DFT results

| crystal | space group | measured | theory | average volume per atom [Å3/atom] |
|---|---|---|---|---|
| dicobalt phosphide | Pnma | volume 10.92 Å³/atom (diffraction) | PET-OMat-S (machine-learned potential) | 11 |